Computed values

As measured, ZnGa2Te4 (I-4) has a density of 5.67 g/cm³ (defect chalcopyrite, structure uncertain) and a = 5.937, c = 11.87 Å (defect chalcopyrite, 298 K, structure type marked uncertain). Calculations on defect chalcopyrite zinc gallium telluride with DFT-PBEsol yield a density of 5.734 g/cm^3, a mean NN distance of 2.635 Å, a length of lattice vector a of 5.930 Å, a cell length c of 11.78 Å and a mean bond length between the Te site and its 3 nearest neighbours of 2.638 Å.

Calculations on Al5PAs4 (I-4) (-3% biaxial strain in the (001) plane) with DFT-PBE yield a wavenumber of the lowest-lying optical phonon at the Brillouin zone centre (negative if imaginary) of 113.1 cm^-1.

With SCAN, we obtain for YNbCoPd (Amm2, orthorhombic) (at 6 GPa) an electronic DOS in a window of about ±0.2 eV centered on the Fermi energy of 0.688 states/eV per atom and a mean carrier speed at the Fermi energy of 3.349 10⁵ m/s.

With DFT-PBE, we obtain for InAuPdSn (P3m1, trigonal) an electronic DOS in a window of about ±0.2 eV centered on the Fermi energy of 0.502 states/eV per atom and a mean carrier speed at the Fermi energy of 8.001 10⁵ m/s.

With DFT-PBEsol, we obtain for YGaInN$_3$ (Cm, monoclinic) a density of 5.965 g/cm^3, a mean NN distance of 2.048 Å, a length of lattice vector a of 6.065 Å, a b-axis lattice constant of 10.53 Å, a cell length c of 5.499 Å and a β angle of the conventional unit cell of 90.28 degrees.

With rev-vdW-DF2, we obtain for TaSiCSn (Pmm2) an electronic DOS in a window of about ±0.2 eV centered on the Fermi energy of 0.521 states/eV per atom.

Experimentally, Ga2O3 (C2/m) at ambient pressure has a volume of 10.44 Å³/atom (273 K, diffraction). Calculations on α-gallium oxide (R$\bar{3}$c, rhombohedral) (at 3 GPa) with DFT-PBEsol yield a V/N of 9.6 Å3/atom.

Calculations on MnPd (C2/m) with PET-OMat-S (machine-learned potential) (remark: not the ground state) yield a ΔH$_f$ of -0.15 eV/atom.